First-principles data

[SOGGA] N3Sc2Zr2 [C2/m]: density of states within about 0.2 eV of the Fermi level = 0.380 states/eV per atom
[GGA-PBEsol] ScHf4N4 [I4/m]: density of states within about 0.2 eV of the Fermi level = 0.332 states/eV per atom, shear modulus (Hill average) = 141.9 GPa, Young's modulus (Hill average) = 351.3 GPa, elastic constant C11 = 401.4 GPa, elastic constant C12 = 131.2 GPa, elastic constant C13 = 111.0 GPa
[GGA-PBEsol] C2Hf7N5 [I4/mmm], Mo_Hf center (site 3 of 4), with 14.3% molybdenum: density of states within about 0.4 eV of the Fermi level = 0.328 states/eV per atom
[sX-LDA] ordered GaSe0.5S0.5 [Pmn21], free-standing 2D crystal, 2-layer-thick film: electron affinity = 4.03 eV
[GGA-PBEsol] LuCo2Ge2 [I4/mmm], (100) surface, 3.9 Å film: surface energy = 1.84 J/m²
[DFT-LDA] Bi2Ca5O2 [P4/mmm]: electron effective mass = 0.14 electron masses
[GGA-PBEsol] ordered Mg0.4Cd0.2Zn0.4Se [I-4m2], (100) surface, 8.2 Å thick layer: surface energy = 0.42 J/m²
[HISS] ordered Cs0.5Rb0.5GdSe2 [P2/m]: calculated band gap = 2.78 eV
[GGA-PBEsol] NbW4 [C2/m], (100) surface, 19.4 Å thick layer: density of states within about 0.2 eV of the Fermi level = 0.539 states/eV per atom
[MEAM (force field)] Co3Cu [R-3m]: shear modulus (Hill average) = 74.26 GPa, Young's modulus (Hill average) = 197.5 GPa, elastic constant C11 = 311.6 GPa, elastic constant C12 = 144.8 GPa, elastic constant C13 = 133.9 GPa, elastic constant C33 = 296.3 GPa
[HSE06 hybrid DFT] Sc6Se5S [C2/m], (010) surface, 17.1 Å film: density of states within about 0.2 eV of the Fermi level = 0.141 states/eV per atom
[PBEsol+DMFT] CdCl2-type NiO2, free-standing 2D crystal, 2-layer-thick film: largest lasting moment of a d shell in the paramagnet = 0.000 μB, largest instantaneous moment of a d shell = 1.191 μB
[WC] Hf2Cr3Mn [R-3m], Ta substituting for Hf, 1 in 8: density of states within about 0.4 eV of the Fermi level = 0.891 states/eV per atom
[r2SCAN meta-GGA] In4Ir3Rh [I4/mmm], N_i[0] center, 32 atoms/cell: density of states within about 0.4 eV of the Fermi level = 0.482 states/eV per atom
[r2SCAN+D3(BJ)] P [P-3m1], free-standing 2D crystal, 1 monolayer: electron affinity = 4.23 eV
[AM05] KMg4Bi3 [P4/mmm]: calculated widest gap near the Fermi level = 0.394 eV, calculated gap between filled and empty levels = 0.394 eV
[GGA-PBEsol] Na2ThAs2 [P-3m1], (10-11) surface, 17.2 Å film: surface energy = 1.41 J/m²
[GGA-PBEsol] As2Cr3Fe3Ge [P-62m]: magnetic moment = 0.53 μB per atom
[r2SCAN meta-GGA] As4Hf2Pd4Zr [I-42m]: volume = 20.1 Å³ per atom
[r2SCAN meta-GGA] NbRhNi4 [F-43m], Fe substituting for Rh, 1 in 4 (remark: doubtful: the cells may be in different spin or electronic states, so their differences needn't come from the stated change): change in volume per atom = 0.384 %
[HSE06 hybrid DFT] In5Sr [Cmmm], (100) surface, 7.0 Å thick layer (remark: doubtful: it includes the strain energy of another functional's geometry): surface energy = 0.49 J/m²
[rVV10] Bi2Pb2Po2S3 [P-3m1], Sb_Po center, sublattice concentration 1/8 (remark: doubtful): substitution energy = 0.85 eV
[HSE06 hybrid DFT] AlF6Ir [R-3], (10-10) surface, 7.1 Å thick layer: surface energy = 1.21 J/m²
[GGA-PBEsol] Ir2O6Sr [P-31m], Fe_Ir center, sublattice concentration 1/6 (remark: doubtful: two programs disagree under PBEsol): net spin moment of the cell = 4.606 μB
[vdW-DF3-opt1] Ruddlesden-Popper O4Sr2Ti [I4/mmm], Ca_Sr center, sublattice concentration 1/10: calculated widest gap near the Fermi level = 2.014 eV, calculated gap between filled and empty levels = 2.014 eV; vs measured: undoped O4Sr2Ti (I4/mmm): band gap 3.52 eV (powder, 295 K, diffuse reflectance)
[DFT-LDA] FeLiN [Pmn21], (100) surface, 7.1 Å thick layer: work function = 3.50 eV
[TM] AlCNbZr [P-3m1], Sn_Al center, sublattice concentration 1/8 (remark: doubtful: it includes the strain energy of another functional's geometry): substitution energy = -0.74 eV
[LC-ωPBE] MoO10TiV2 [P4], F_i[0] center, 28 atoms/cell: calculated gap between filled and empty levels = 6.428 eV, net spin moment of the cell = 1 μB, largest spin moment on one atom = 0.491 μB
[SCAN] tetragonal Ge3Ru2: calculated widest gap near the Fermi level = 0.423 eV, calculated gap between filled and empty levels = 0.423 eV; vs measured: band gap 0.34 eV (tetragonal (high-temperature), high-temperature phase, from resistivity, resistivity vs temperature)
[SCAN+rVV10] Hf3MnSn2Zr3 [P-62m] (remark: doubtful: it includes the strain energy of another functional's geometry): formation energy = -0.41 eV per atom
[HSE06 hybrid DFT] Al5Pt11 [P2/m], Zn_Pt center (site 1 of 7), sublattice concentration 1/22 (remark: doubtful: it includes the strain energy of another functional's geometry): substitution energy = -0.69 eV
[GGA-PBEsol] cubic BaFeO3, Zr_Ba center, sublattice concentration 1/8 (remark: doubtful): spin polarisation near the Fermi level = -36.79 %